With r2SCAN+rVV10, we obtain for tetragonal Sr3CaH4Br4 (space group No. 99) an average atomic basin volume of strontium from Bader analysis of 18.2 Å³, an average atomic basin volume of calcium from Bader analysis of 14.1 Å³, an average atomic basin volume of hydrogen from Bader analysis of 11.4 Å³ and an average atomic basin volume of bromine from Bader analysis of 33.4 Å³.
Calculations on Mg2RhIr (space group Fm-3m) with r²SCAN yield a Re(ε) at 633 nm of -8.2 and an imaginary relative permittivity (2nk) at 633 nm of 9.1.
With r2SCAN+rVV10, we obtain for rhombohedral SrCaY4S8 (space group No. 160) an electron effective mass of 0.63 m_e.
Calculations on tetragonal ScNi12Sn3 (space group No. 123) with r²SCAN yield an average atomic basin volume of scandium from Bader analysis of 9.3 Å³, an average atomic basin volume of nickel from Bader analysis of 12.2 Å³ and an average atomic basin volume of tin from Bader analysis of 14.7 Å³.
Calculations on SrPd2Al (space group Pmmn) with r²SCAN yield a shear modulus of elasticity of 24.3 GPa, an E of 64.2 GPa, a Poisson coefficient of 0.32, a D_calc of 6.15 g cm⁻³, a bulk modulus of 59.6 GPa and an A^U of 0.87.
Calculations on monoclinic FrFe2Cl6 (space group No. 5) with r2SCAN+U+rVV10 yield a volume of 32.9 Å³ per atom.
With r2SCAN+rVV10, we obtain for triclinic magnesium hexafluoroarsenate (space group No. 2) an effective mass of holes at 19° to the b-axis of 17 m_e, a m* of holes at 18° from the normal to (100) of 32 m_e and an effective mass of holes at 13° to the ab-plane normal of 45 m_e.
With r2SCAN+U, we obtain for triclinic MgMn4O4F6 (space group No. 1) a total magnetic moment per atom of 0.00 Bohr magnetons per atom.
With r2SCAN+rVV10, we obtain for orthorhombic MnSbSe2Br (space group No. 62) a volume of 25.1 Å³ per atom. Experimentally, it has a volume of 25.57 Å³/atom (diffraction).
With r²SCAN, we obtain for monoclinic Sr3RhZn3 (space group No. 12) a g(EF) of 0.62 per eV per atom.
Calculations on monoclinic Zn2Ga6Sn (space group No. 12) with r²SCAN yield a principal EFG component Vzz at the Zn site of 2.91 ×10²¹ V/m², a quadrupole asymmetry parameter for zinc of 0.19, an abs(CQ) for Zn of 8.58 MHz, a Zn NQR frequency ν_NQR (highest line) of 2.56 MHz, a principal EFG component Vzz at the Sn site of 8.93 ×10²¹ V/m² and a quadrupole asymmetry parameter for tin of 0.22.
With r²SCAN, we obtain for Sc3Rh2In (space group P4/mmm) (remark: metallic, and in good metals electrons carry most of the heat) a B/G of 2.18, a compressional wave velocity of 5.01 km s⁻¹, a transverse elastic wave velocity vt of 2.67 km s⁻¹, an average elastic wave velocity vm of 2.98 km s⁻¹, a Debye temperature TD of 335 K and a minimum lattice thermal conductivity κ_min of 0.82 W m-1 K-1.
With r2SCAN+rVV10, we obtain for monoclinic C11H11N5O7 (space group No. 9) a convex hull distance ΔE_hull of 474 meV/atom, a cohesive energy of 4.72 eV atom⁻¹ and a D_calc of 1.69 g cm⁻³.
Calculations on orthorhombic K3CoO2 (space group No. 62) with r²SCAN yield a shear modulus of elasticity of 10.3 GPa, an E of 27.7 GPa, a Poisson coefficient of 0.34, a D_calc of 2.70 g cm⁻³, a bulk modulus of 29.1 GPa and an A^U of 0.18.
With r²SCAN, we obtain for rhombohedral calcium orthotellurate (space group No. 146) an occupation n_5s per Te atom of 0.7, a barycentre of the filled part of the Te 5s band referenced to the valence band edge Ev of -8.50 eV, an occupation n_5p per Te atom of 1.2, a barycentre of the filled part of the Te 5p band referenced to the valence band edge Ev of -4.58 eV, an occupation n_2p per O atom of 5.2 and a barycentre of the filled part of the O 2p band referenced to the valence band edge Ev of -1.64 eV.
Calculations on hexagonal Gd3WO6Cl3 (space group No. 176) with r²SCAN yield a saturation magnetization of 1.28 T.
Calculations on orthorhombic Pd5Pt6Ga (space group No. 71) with r²SCAN yield a g(EF) of 1.23 per eV per atom.
Calculations on tetragonal MgRhAg2 (space group No. 123) with r²SCAN yield an average atomic basin volume of magnesium from Bader analysis of 5.7 Å³, an average atomic basin volume of rhodium from Bader analysis of 21.5 Å³ and an average atomic basin volume of silver from Bader analysis of 18.6 Å³.
With r²SCAN, we obtain for monoclinic Cu2Ag3 (space group No. 12) a ħω_p (intraband, unscreened) of 8.36 eV, a lowest bare plasma energy over all polarisations of 8.29 eV, a plasmonic FOM (−Re ε/Im ε) at 633 nm of 3.9, an αs (opaque sample) of 15 %, a visible light transmission (VLT) through a 10 nm film of 51 % and a width of the photon-energy range with hyperbolic dispersion of 0.00 eV.
Calculations on Na2WF6 (space group P42/mnm) with HSE06 yield a maximum magnitude of the atomic-sphere moment μ(W) of 0.93 Bohr magnetons.
With r²SCAN, we obtain for trigonal YPd2AgGa2 (space group No. 164) a NN Pd–Ga separation of 2.54 Å, a NN Ag–Ga separation of 2.87 Å and a NN Y–Pd separation of 3.14 Å.
Calculations on orthorhombic NbIrZn (space group No. 63) with r²SCAN yield a g(EF) of 0.46 per eV per atom.
With r²SCAN, we obtain for orthorhombic V3GeC (space group No. 63) an absorption cross section per unit volume of a small sphere in water from 400 to 700 nm of 15 μm²/μm³ and an absorption cross section per unit volume of a small sphere in water from 700 to 1350 nm of 4.3 μm²/μm³.
Calculations on tetragonal Sr2CaZn (space group No. 123) with r²SCAN yield an occupation n_3d per Zn atom of 10 and an occupied Zn 3d band centre relative to EF of -7.11 eV.
With r2SCAN+U, we obtain for Sr6BiFe(BO3)6 (space group R-3) an average atomic basin volume of strontium from Bader analysis of 16.4 Å³, an average atomic basin volume of bismuth from Bader analysis of 17.3 Å³, an average atomic basin volume of iron from Bader analysis of 7.6 Å³, an average atomic basin volume of boron from Bader analysis of 1.6 Å³ and an average atomic basin volume of oxygen from Bader analysis of 14.9 Å³.
Calculations on monoclinic Rb3InOS2 (space group No. 12) with r2SCAN+rVV10 yield an average atomic basin volume of rubidium from Bader analysis of 29.0 Å³, an average atomic basin volume of indium from Bader analysis of 18.0 Å³, an average atomic basin volume of oxygen from Bader analysis of 20.6 Å³ and an average atomic basin volume of sulfur from Bader analysis of 39.2 Å³.
Calculations on orthorhombic Ba2ScInTe5 (space group No. 36) with r2SCAN+rVV10 yield a formation energy from the elements of -1.49 eV atom⁻¹.
Calculations on BaSrY4Cu2O10 (space group Pmc21) with r2SCAN+U yield a mean net atomic charge of Ba from Bader analysis of 1.53 e, a mean net atomic charge of Sr from Bader analysis of 1.62 e, a mean net atomic charge of Y from Bader analysis of 2.19 e, a mean net atomic charge of Cu from Bader analysis of 1.07 e and a mean net atomic charge of O from Bader analysis of -1.40 e.
With r2SCAN+rVV10, we obtain for tetragonal HfNb2Te2 (space group No. 139) a reflectance dip wavelength of 720 nm and a minimum reflectance of the dip of 37 %.
Calculations on trigonal YCrSeO6 (space group No. 163) with r2SCAN+U yield a shear modulus of elasticity of 84.2 GPa, an E of 217 GPa, a Poisson coefficient of 0.29, a D_calc of 5.09 g cm⁻³, a bulk modulus of 167 GPa and an A^U of 0.57.
With r²SCAN, we obtain for NaRaScSi2O7 (space group P21/m) an energy separation between the two highest valence bands of 0.00 eV.
With r²SCAN, we obtain for tetragonal La2NiAu3Ge4 (space group No. 115) a ρλ along the worst axis of 25.2 ×10⁻¹⁶ Ω m².